With rVV10, we obtain for PbSn₂GeSe₈ (P2/m) a volume per atom of 25.8 Å^3/atom.
Calculations on Hg₂Zn₃CdS₅Se (Cm) ((001)-plane biaxial strain: +2.4%) with r2SCAN yield a volume per atom of 23.6 Å^3/atom.
Calculations on Ag₂ScYS₄ (Cmm2) with r2SCAN yield a hole effective mass mh* harmonically averaged over directions of 0.624 m0, a maximum zone-centre vibrational frequency of the computational cell of 318.9 cm^-1 and a ΔE_mix vs. P4̄21m YAgS₂ and P4̄21m ScAgS₂ of 4.942 meV/atom.
Calculations on GaInNAs (Pm) with SevenNet-l3i5 (machine-learned potential) yield a Voigt–Reuss–Hill shear modulus of 21.29 GPa, an aggregate Young's modulus Y (VRH) of 58.02 GPa, a Poisson's ratio νH in the Hill approximation of 0.362, an empirically predicted hardness HV of 3.215 GPa, a speed of sound (longitudinal, polycrystalline) of 4.109 km/s and an isotropic aggregate VS of 1.909 km/s.
With HSE06, we obtain for ScIn2AlN4 (Cmmm) (at 3 GPa) a volume per atom of 11.1 Å^3/atom.
In experiments on In0.4Ga0.6N (alloy, P63mc), the band gap is 2.05 eV (film, optical transmission). With PBEsol, we obtain for ordered In₀.₄Ga₀.₆N (I4̄m2) (under 2 GPa pressure) a computed energy gap of 0.51 eV.
Calculations on MnVCs₂F₆ (Fm3̄m) with r2SCAN+SOC yield a largest single-site spin moment (m_max) of 4.615 μB and a maximum absolute site-resolved orbital moment m_orb of 0.028 μB.
With HSE06, we obtain for NbSi (Fm3̄m) (remark: doubtful: it includes the strain energy of another functional's geometry) a total-energy difference E − E_Cmcm of 391.6 meV/atom.
Calculations on AlHf₄ (I4/m) with HSE06 yield a volume per atom of 21.3 Å^3/atom.
With HSE06, we obtain for TiCrC2 (R3m) (on the lattice of TiMoC2) a density of states N(E) averaged over approximately EF ± 0.2 eV of 0.054 states/eV per atom.
With r2SCAN+rVV10, we obtain for Fr2MnI2Cl4 (I4/mmm) a largest single-site spin moment (m_max) of 3.490 μB.
With DD-r2SCANH, we obtain for CuCsO₂ (Cmcm) a computed smallest valence-to-conduction band gap at the same k-point of 4.592 eV.
Calculations on Ru₄NiCo₃ (Im3̄m) with r2SCAN yield a density of states N(E) averaged over approximately EF ± 0.2 eV of 1.281 states/eV per atom, a spin polarisation of the electronic states near the Fermi level of 10.94 % and a largest single-site spin moment (m_max) of 2.246 μB.
Measurements on unstrained MgGeP2 (sphalerite, F-43m) find a band gap of 2.0 eV. With LDA, we obtain for MgGeP2 (I-42d) (+0.8% uniaxial strain along [001]) a computed energy gap of 1.31 eV.
Calculations on Hg₄SSeTe₂ (R3m) (at the lattice parameters of Cd₄SSeTe₂) with MACE-MPA-0 (machine-learned potential) yield a lowest q = 0 optical phonon frequency ν_opt (minus sign if imaginary) of 20.07 cm^-1.
With HSE06, we obtain for In₆NbTiSc₄ (I4/mmm) a volume per atom of 21.2 Å^3/atom.
With r2SCAN, we obtain for HfGa₂MgO₆ (R3) (+2.4% axial strain in the [112̄0] direction) an E(ε) − E(0) of 4.409 meV/atom and an applied uniaxial stress (σ > 0 for tension) of 5.673 GPa.
Calculations on ZnNiTe (P4/nmm) with HSE06 yield a C33 of 164.5 GPa, a C44 of 32.50 GPa, a Poisson's ratio νH in the Hill approximation of 0.365, a speed of sound (longitudinal, polycrystalline) of 3.943 km/s, an isotropic aggregate VS of 1.820 km/s and a Debye temperature from elastic constants of 235.8 K.
With LDA, we obtain for V₂Nb₂Ta₂AsP₅ (Cm) a density of states N(E) averaged over approximately EF ± 0.4 eV of 0.342 states/eV per atom.
Calculations on Mn3Pb (P4mm) with r2SCAN yield a bulk elastic modulus of 58 GPa.
Calculations on GaMg₂Si (Amm2) (-0.75% axial strain in the [100] direction) with r2SCAN yield a density of states N(E) averaged over approximately EF ± 0.2 eV of 0.165 states/eV per atom, a ⟨vF⟩ of 9.938 10⁵ m/s, an E(ε) − E(0) of 0.419 meV/atom and an applied uniaxial stress (σ > 0 for tension) of -0.958 GPa.
With LC-ωPBE, we obtain for ordered CaS₀.₅Se₀.₅ (R3m) a computed energy gap of 8.00 eV.
With LDA, we obtain for PdTa (P4/nmm) a volume per atom of 15.7 Å^3/atom.
With PET-OMat-S (machine-learned potential), we obtain for PtScY (P4/nmm) (remark: doubtful: the cell is unstable against strain in DFT) a C44 of 5.25 GPa and a Poisson's ratio νH in the Hill approximation of 0.437.
Calculations on SrGaB2O6 (R-3) (-0.5% biaxial strain in the (0001) plane) with PET-OMat-S (machine-learned potential) yield a lowest q = 0 optical phonon frequency ν_opt (minus sign if imaginary) of 122.7 cm^-1.
Calculations on ordered MgS₀.₂₅Se₀.₇₅ (Pm3̄m) (-0.8% axial strain in the [110] direction) with r2SCAN (remark: doubtful: the k-mesh, or the interpolation on it, may be too coarse) yield a lattice thermal conductivity (κxx + κyy + κzz)/3 at 300 K of 7.454 W/m-K and a direction-averaged lattice contribution to the thermal conductivity at 300 K with every element isotopically pure of 7.547 W/m-K.
Calculations on SnCdCu₂SeTe₃ (Cm) with r2SCAN yield a lattice parameter a of 8.697 Å, a length of lattice vector b of 8.711 Å, a cell length c of 7.444 Å, a ρ of 5.920 g/cc, a mean nearest-neighbor separation of 2.545 Å and a ∠(a, c) of the conventional cell of 125.3 °.
Calculations on Zn₃HgMg₂Te₆ (P3m1) with r2SCAN+rVV10 yield a ΔHf of -0.61 eV per atom.
Calculations on Ag₅CuHf₆ (Cmm2) with r2SCAN yield an avg. distance from Ag to its 9 NNs of 2.881 Å.
With PET-MAD-S 1.6 (machine-learned potential), we obtain for Zn₂BeS₂Se (P3m1) a Voigt–Reuss–Hill shear modulus of 38.42 GPa, an aggregate Young's modulus Y (VRH) of 98.38 GPa, a C11 of 127.5 GPa, a C12 of 48.34 GPa, a C13 of 40.89 GPa and a C33 of 158.3 GPa.
Calculations on Zr₃SiSe (Cmcm) ((001)-plane biaxial strain: +2.4%) with vdW-DF3-opt1 yield a volume per atom of 20.9 Å^3/atom.
With SevenNet-0 (machine-learned potential), we obtain for CoV₃Hf₂ (R3̄m) (+1% axial strain in the [112̄0] direction) (remark: without LO-TO splitting) a maximum zone-center phonon frequency (no LO-TO splitting) of 245 cm^-1.